When thortveitite (Sc2Si2O7) [C2/m] (+1.5% biaxial strain in the (100) plane) is calculated with DFT-r2SCAN, the lattice constant a is 6.450 Å, the lattice constant b is 8.627 Å, the lattice constant c is 4.759 Å, the density is 3.328 g/cm³, the mean distance to the nearest neighbour is 1.714 Å and the shortest distance from O to its first shell of neighbours is 1.611 Å. Measurements on Sc2Si2O7 (C2/m) find a = 6.503, b = 8.498, c = 4.682 Å (structure refinement, on the paper's own axes). Measurements on unstrained Sc2Si2O7 (C2/m) find a density of 3.39 g/cm³.